DFT results

r2SCAN predicts that Ag4Cd2SiGeS8 (space group Pm) (+2% biaxial strain in the (001) plane, other dimensions held) has an electron band mass of 0.19 m₀.
HSE06 predicts that Hf4BaO9 (space group Pmmn) has a calculated E_g of 6.09 eV.
PET-OMat-S (machine-learned potential) gives Ni2Pt2Co3Mn3 (space group P4mm) a volume per atom of 12.8 Å³/atom.
rVV10 predicts that C16H11BrO (space group P2_1/c) (under 2 GPa pressure) (remark: doubtful: the cell isn't fully relaxed) has an orientationally averaged effective hole mass (harmonic average) of 3.120 m₀.
HSE06+D3(BJ) gives C6H18N8O6Te2 (space group P-1) a calculated smallest valence-to-conduction band gap at the same k-point of 3.168 eV.
HSE06 gives InGeSb (space group P6_3mc) a density of states within about 0.2 eV of the Fermi energy of 0.355 states/eV per atom.
rev-vdW-DF2 predicts that InGa7Se5S3 (space group P3m1) (-4.5% biaxial strain in the (0001) plane) has a calculated E_g of 1.49 eV.
PBEsol+SOC predicts that CeAu2Ga2 (space group I4/mmm) has a magnetization M of 0.15 μ_B/atom.
r2SCAN gives Ag4Cu (space group Immm) a density of states within about 0.2 eV of the Fermi energy of 0.246 states/eV per atom, a VRH shear modulus G of 24.53 GPa, a modulus of elasticity (Hill average) of 68.54 GPa, a Poisson's ratio (Voigt–Reuss–Hill average) of 0.397, a speed of sound (longitudinal, polycrystalline) of 3.758 km s⁻¹ and a transverse wave speed c_T in a polycrystalline solid of 1.554 km s⁻¹.
r2SCAN+rVV10 gives NiCN2 (space group P63/mmc) (remark: not the ground state; doubtful) a density of states within about 0.2 eV of the Fermi energy of 0.339 states/eV per atom.
SevenNet-l3i5 (machine-learned potential) predicts that TiCr4Se8 (space group P-3m1) has a bulk modulus B of 48 GPa.
PBEsol predicts that NbS (space group Fm-3m) has a heat of formation of -0.63 eV atom⁻¹.
HSE06 gives SrMg2Ag4 (space group I4/mmm) (+2% uniaxial strain along [110]) a calculated E_g of 0.00 eV.
HSE06+D3(BJ) predicts that AlTeF (space group P-1) has a calculated E_g of 2.66 eV.
HSEsol predicts that ordered PuSe0.25S0.75 (space group Pm-3m) ((001) plane strained biaxially by +2.4%, remaining dimensions unchanged) has a calculated E_g of 0.00 eV.
HSE06+D3(BJ) predicts that C18H18Cl2N2O2 (space group P-1) has a calculated smallest valence-to-conduction band gap at the same k-point of 3.896 eV.
HISS+SOC gives Al3AuTi4 (space group P4/mmm) a density of states within about 0.2 eV of the Fermi energy of 0.575 states/eV per atom.
DSH predicts that Bi2UO6 (space group P-3m1) has a calculated smallest valence-to-conduction band gap at the same k-point of 3.719 eV.
PBEsol predicts that alpha-WB (space group I41/amd) (+0.5% biaxial strain in the (110) plane) has a volume per atom of 10.4 Å³/atom. When unstrained WB (I41/amd) is measured, the volume is 10.27 Å³/atom (diffraction).
vdW-DF2 predicts that ordered SrCoGe0.5Si0.5 (space group P4mm) (at the lattice parameters of Sr2Rh2GeSi) has a calculated E_g of 0.00 eV.
PET-OMat-S (machine-learned potential) gives RuNiPt6Rh4 (space group P-1) a bulk modulus B of 241 GPa.
HSE06 predicts that PbAgTeF (space group P4/nmm) has a calculated E_g of 1.44 eV.
PBEsol predicts that BaSiN2 (space group I-42d) has a static ε_r of 24.3.
MEAM (force field) predicts that TiNi austenite has a volume per atom of 13.5 Å³/atom. Measurements on TiNi (P21/m) find a volume of 13.70 Å³/atom (diffraction).
r2SCAN+D3(BJ) gives Ta3SBr7 (space group Cm) (uniaxial strain ∥ [010]: -3%) a lattice constant a of 12.37 Å, a lattice parameter b of 6.875 Å, a c-axis lattice parameter of 8.803 Å, a ρ_calc of 6.947 g cm⁻³, an average nearest-neighbor distance ⟨d_NN⟩ of 2.543 Å and a minimum first-shell distance around Ta of 2.389 Å.
WC predicts that Zn4SSe2Te (space group Pmm2) (remark: doubtful) has an orientationally averaged effective hole mass (harmonic average) of 0.448 m₀.
PBEsol predicts that Ge2HgS2Te (space group P-3m1) has a volume per atom of 21.5 Å³/atom.
PET-OMat-S (machine-learned potential) gives IrPd2 (space group Pnma) a bulk modulus B of 198 GPa.
PET-OMat-S (machine-learned potential) predicts that CaSrPBr (space group R3m) has a VRH shear modulus G of 17.96 GPa, a modulus of elasticity (Hill average) of 45.08 GPa, a c11 of 64.65 GPa, a c12 of 19.38 GPa, a c13 of 16.25 GPa and a c33 of 46.82 GPa.
PBEsol predicts that AlGa6La (space group P4/mmm) (uniaxial strain ∥ [110]: +3%) has a volume per atom of 19.9 Å³/atom.
rigid-ion Morse (force field) gives Zn2BaO3 (space group Immm) (remark: doubtful: it relaxed to a cell whose proportions differ from the given one's by over 8%) a bulk modulus B of 122 GPa.
PBEsol+DMFT gives Al3FeRu4 (space group P4/mmm) (uniaxial strain ∥ [001]: -1.5%) a calculated E_g of 0.00 eV.